Computed values

According to GLLB-SC, Cd3 Ge1 S3 Te1 in Amm2 ((001) plane strained biaxially by -4.5%, remaining dimensions unchanged) has a conduction-band effective mass of 0.33 m₀.
According to N12, Co2 Nb3 Si4 W1 in C2 has an atomic volume of 13.8 Å3/atom.
According to HISS+SOC, B2 RuAl (-1.6% (110) biaxial strain) has a calculated VBM–CBM gap of 0.00 eV. Experimentally, unstrained RuAl (Pm-3m) has a band gap of 0 eV (metallic, no gap).
At the PBEsol level, Fe3 Ni7 in C2/m ((001) plane strained biaxially by +4.5%, remaining dimensions unchanged) (remark: doubtful: the average over energy may be far from the value at the Fermi level itself, and can even change the other way) shows a near-Fermi-level density of states (DOS, window half-width ≈ 0.2 eV) of 0.890 states/eV per atom.
According to PBEsol, As1 Ca2 Mg1 N1 in P4/mmm has an atomic volume of 18.8 Å3/atom.
According to PET-OMat-S (machine-learned potential), Ge6 Pb1 Ta5 in Cmmm has a softest optical mode frequency at q = 0 (negative if unstable) of 27.72 cm⁻¹.
At the HSE06 level, Cl6 Mg1 Mn1 in P312 shows a conduction-band effective mass of 1.13 m₀.
According to MACE-MPA-0 (machine-learned potential), C3 Hf4 O1 in Cmmm has a softest optical mode frequency at q = 0 (negative if unstable) of 108.3 cm⁻¹.
According to PBEsol+DMFT, Ca1 Co1 Ga4 Ni2 in R-3m has a largest persistent d-electron local moment in the paramagnet of 0.273 μ_B, a largest instantaneous d-electron local moment of 1.387 μ_B and an effective mass enhancement of 1.284.
At the HSE06 level, wurtzite ZnTe in P6_3mc (-0.8% (10-10) biaxial strain) shows a calculated Eg^dir of 2.218 eV, a direction-averaged hole mass mh (harmonic mean) of 0.323 m₀, an elastic strain energy of 1.200 meV per atom and a mean in-plane stress (negative in compression) of -0.755 GPa. Experiment gives ZnTe (P63mc) a band gap of 2.3 eV (nanostructure, micro-photoluminescence of single nanowires at room temperature). Experiment gives unstrained ZnTe (F-43m) a hole mass of 0.65 m_e (298 K).
At the optB86b-vdW level, K2CP2 in C2/m shows an E_f of -0.20 eV per atom.
According to PBEsol, WMoCo6 in P-6m2 has an E_f of -0.12 eV per atom.
According to PBEsol, Ge1 Mn6 N2 Zn1 in P4/mmm has a total magnetic moment per atom of 0.58 μB/atom.
At the LDA level, NaSrHfNbO6 in F-43m shows a calculated VBM–CBM gap of 2.44 eV.
According to r2SCAN+D3(BJ), MgTiO3 in P4mm has an atomic volume of 12.2 Å3/atom. Experiment gives MgTiO3 (R-3) a volume of 10.26 Å³/atom (diffraction).
According to PBEsol, Mg6 S1 Se4 Te1 in C2/m has an E_f of -1.20 eV per atom.